{"formula": "vanadium rhodium telluride VRhTe", "sg": "#216", "xc": "r2SCAN meta-GGA", "elastic constant C12 [GPa]": 104.1, "elastic constant C44 [GPa]": 30.24, "largest spin moment on one atom [μB]": 2.144, "Poisson's ratio (Hill average)": 0.387, "longitudinal speed of sound in a polycrystal [km/s]": 4.524, "transverse speed of sound in a polycrystal [km/s]": 1.939}
{"formula": "intermetallic CrNi2Ga", "sg": "#123", "xc": "r2SCAN meta-GGA", "elastic constant C12 [GPa]": 102.0, "elastic constant C13 [GPa]": 147.7, "elastic constant C33 [GPa]": 202.3, "elastic constant C44 [GPa]": 116.0, "largest spin moment on one atom [μB]": 3.156, "orbital moment of the most magnetic element [μB]": -0.010}
{"formula": "intermetallic GaMnIr2", "sg": "#123", "xc": "GGA-PBEsol", "elastic constant C12 [GPa]": 139.0, "elastic constant C13 [GPa]": 223.9, "elastic constant C33 [GPa]": 322.7, "elastic constant C44 [GPa]": 149.9, "largest spin moment on one atom [μB]": 3.366, "Poisson's ratio (Hill average)": 0.347}
{"formula": "Sc2CoAl", "sg": "P4/mmm", "xc": "r2SCAN meta-GGA", "elastic constant C12 [GPa]": 55.31, "elastic constant C13 [GPa]": 73.59, "elastic constant C33 [GPa]": 94.01, "elastic constant C44 [GPa]": 82.50, "largest spin moment on one atom [μB]": 1.457, "orbital moment of the most magnetic element [μB]": 0.044}
{"formula": "intermetallic YPt2Ni", "sg": "#123", "xc": "GGA-PBEsol", "elastic constant C12 [GPa]": 138.4, "elastic constant C13 [GPa]": 137.1, "elastic constant C33 [GPa]": 265.2, "elastic constant C44 [GPa]": 91.05, "largest spin moment on one atom [μB]": 0.284, "Poisson's ratio (Hill average)": 0.304}
{"formula": "1T-VSe2", "sg": "#164", "case": "pressurized to 0.5 GPa", "xc": "r2SCAN+D3(BJ)", "elastic constant C12 [GPa]": 67.33, "elastic constant C13 [GPa]": 24.26, "elastic constant C33 [GPa]": 43.19, "largest spin moment on one atom [μB]": 1.293, "Poisson's ratio (Hill average)": 0.387}
{"formula": "Ag4InBi", "sg": "F-43m", "xc": "r2SCAN meta-GGA", "elastic constant C12 [GPa]": 68.34}
{"formula": "intermetallic CoPt2Cu", "sg": "#123", "xc": "r2SCAN meta-GGA", "elastic constant C12 [GPa]": 114.3, "elastic constant C13 [GPa]": 172.9, "elastic constant C33 [GPa]": 272.4, "elastic constant C44 [GPa]": 108.7, "largest spin moment on one atom [μB]": 2.187, "Poisson's ratio (Hill average)": 0.323}
{"formula": "manganese boride MnB2", "sg": "#191", "xc": "GGA-PBEsol", "remark": "not the ground state", "elastic constant C12 [GPa]": 177.9, "elastic constant C13 [GPa]": 136.7, "elastic constant C33 [GPa]": 421.3, "elastic constant C44 [GPa]": 149.7, "largest spin moment on one atom [μB]": 1.671, "Poisson's ratio (Hill average)": 0.231, "experiment": "ordered moment = 2.6 μB (for Mn, 77 K)"}
{"formula": "intermetallic Hf2VRu", "sg": "#123", "xc": "r2SCAN meta-GGA", "remark": "not the ground state", "elastic constant C12 [GPa]": 86.52, "elastic constant C13 [GPa]": 93.54, "elastic constant C33 [GPa]": 273.2, "elastic constant C44 [GPa]": 70.57, "largest spin moment on one atom [μB]": 2.042, "Poisson's ratio (Hill average)": 0.278}
{"formula": "Mn2GeIn", "sg": "#123", "xc": "DFT-LDA", "elastic constant C12 [GPa]": 104.3, "elastic constant C13 [GPa]": 103.2, "elastic constant C33 [GPa]": 195.4, "elastic constant C44 [GPa]": 68.44, "largest spin moment on one atom [μB]": 1.751, "magnetocrystalline anisotropy (positive for an easy axis) [meV/atom]": 0.061}
{"formula": "neptunium nitride NpN2", "sg": "#225", "xc": "r2SCAN meta-GGA", "elastic constant C12 [GPa]": 111.6, "elastic constant C44 [GPa]": 73.45, "largest spin moment on one atom [μB]": 1.646, "Poisson's ratio (Hill average)": 0.302, "longitudinal speed of sound in a polycrystal [km/s]": 5.541, "transverse speed of sound in a polycrystal [km/s]": 2.953}
{"formula": "intermetallic PdNi2Al", "sg": "#123", "xc": "r2SCAN meta-GGA", "elastic constant C12 [GPa]": 167.0, "elastic constant C13 [GPa]": 155.8, "elastic constant C33 [GPa]": 264.4, "elastic constant C44 [GPa]": 128.2, "largest spin moment on one atom [μB]": 0.431, "Poisson's ratio (Hill average)": 0.303}
{"formula": "intermetallic HfMnIr2", "sg": "#225", "xc": "GGA-PBEsol", "elastic constant C12 [GPa]": 202.2, "elastic constant C44 [GPa]": 125.8, "largest spin moment on one atom [μB]": 3.872, "Poisson's ratio (Hill average)": 0.350, "longitudinal speed of sound in a polycrystal [km/s]": 4.427, "transverse speed of sound in a polycrystal [km/s]": 2.127}
{"formula": "intermetallic WMn2Ni", "sg": "#123", "xc": "GGA-PBEsol", "elastic constant C12 [GPa]": 211.3, "elastic constant C13 [GPa]": 243.8, "elastic constant C33 [GPa]": 373.8, "elastic constant C44 [GPa]": 206.8, "largest spin moment on one atom [μB]": 0.852, "Poisson's ratio (Hill average)": 0.299}
{"formula": "intermetallic Ru2CoAl", "sg": "#123", "xc": "r2SCAN meta-GGA", "elastic constant C12 [GPa]": 115.2, "elastic constant C13 [GPa]": 170.7, "elastic constant C33 [GPa]": 341.7, "elastic constant C44 [GPa]": 153.3, "largest spin moment on one atom [μB]": 2.065, "Poisson's ratio (Hill average)": 0.275}
{"formula": "Eu", "sg": "#194", "xc": "r2SCAN meta-GGA", "elastic constant C12 [GPa]": 13.33, "elastic constant C13 [GPa]": 6.43, "elastic constant C33 [GPa]": 34.19, "elastic constant C44 [GPa]": 9.77, "largest spin moment on one atom [μB]": 6.777, "Poisson's ratio (Hill average)": 0.239, "experiment": "Eu (Im-3m): Poisson's ratio = 0.152 (CRC handbook value); Eu (phase not stated): ordered moment = 5.9 μB (for Eu, 4.2 K, neutron diffraction)"}
{"formula": "beta-Co", "xc": "r2SCAN meta-GGA", "elastic constant C12 [GPa]": 176.4, "elastic constant C44 [GPa]": 169.6, "largest spin moment on one atom [μB]": 1.879, "Poisson's ratio (Hill average)": 0.282, "longitudinal speed of sound in a polycrystal [km/s]": 6.311, "transverse speed of sound in a polycrystal [km/s]": 3.478, "experiment": "C12 = 160 GPa (298 K), C44 = 92 GPa (298 K), Poisson's ratio = 0.337 (β (fcc), 298 K); Co (P63/mmc): longitudinal speed of sound = 5.88 km/s (293 K), transverse speed of sound = 3.04 km/s; Co (cubic close-packed (fcc), nanocrystalline, Fm-3m): ordered moment = 1.8 μB (film, 21.6 nm, for Co, 300 K, SQUID magnetometry)"}
{"formula": "iron indium silicide Fe2InSi", "sg": "#123", "xc": "r2SCAN meta-GGA", "remark": "doubtful: it relaxed to a cell whose proportions differ from the given one's by over 8%", "elastic constant C12 [GPa]": 105.6, "elastic constant C13 [GPa]": 102.5, "elastic constant C33 [GPa]": 181.6, "elastic constant C44 [GPa]": 52.93, "largest spin moment on one atom [μB]": 2.040, "Poisson's ratio (Hill average)": 0.319}
{"formula": "intermetallic MoRhNi2", "sg": "#123", "xc": "r2SCAN meta-GGA", "elastic constant C12 [GPa]": 206.1, "elastic constant C13 [GPa]": 208.1, "elastic constant C33 [GPa]": 328.7, "elastic constant C44 [GPa]": 155.4, "largest spin moment on one atom [μB]": 0.630, "Poisson's ratio (Hill average)": 0.326}
{"formula": "intermetallic NbRuCoGa", "sg": "#216", "xc": "r2SCAN meta-GGA", "elastic constant C12 [GPa]": 187.4, "elastic constant C44 [GPa]": 112.6, "largest spin moment on one atom [μB]": 1.190, "Poisson's ratio (Hill average)": 0.340, "longitudinal speed of sound in a polycrystal [km/s]": 5.790, "transverse speed of sound in a polycrystal [km/s]": 2.851}
{"formula": "intermetallic TiFeNi2", "sg": "#139", "case": "using the TiFePt2 cell parameters", "xc": "GGA-PBEsol", "remark": "doubtful", "elastic constant C12 [GPa]": 50.71, "elastic constant C13 [GPa]": 43.79, "elastic constant C33 [GPa]": 144.9, "elastic constant C44 [GPa]": 63.76, "largest spin moment on one atom [μB]": 2.570, "Poisson's ratio (Hill average)": 0.212}
{"formula": "intermetallic VRuCoGa", "sg": "#99", "xc": "r2SCAN meta-GGA", "elastic constant C12 [GPa]": 150.9, "elastic constant C13 [GPa]": 160.1, "elastic constant C33 [GPa]": 283.7, "elastic constant C44 [GPa]": 109.5, "largest spin moment on one atom [μB]": 1.145, "Poisson's ratio (Hill average)": 0.293}
{"formula": "intermetallic NbCo2Pt", "sg": "#123", "case": "using the VCo2Pt cell parameters", "xc": "GGA-PBEsol", "elastic constant C12 [GPa]": 322.8, "elastic constant C13 [GPa]": 280.0, "elastic constant C33 [GPa]": 534.1, "elastic constant C44 [GPa]": 231.8, "largest spin moment on one atom [μB]": 0.344, "Poisson's ratio (Hill average)": 0.287}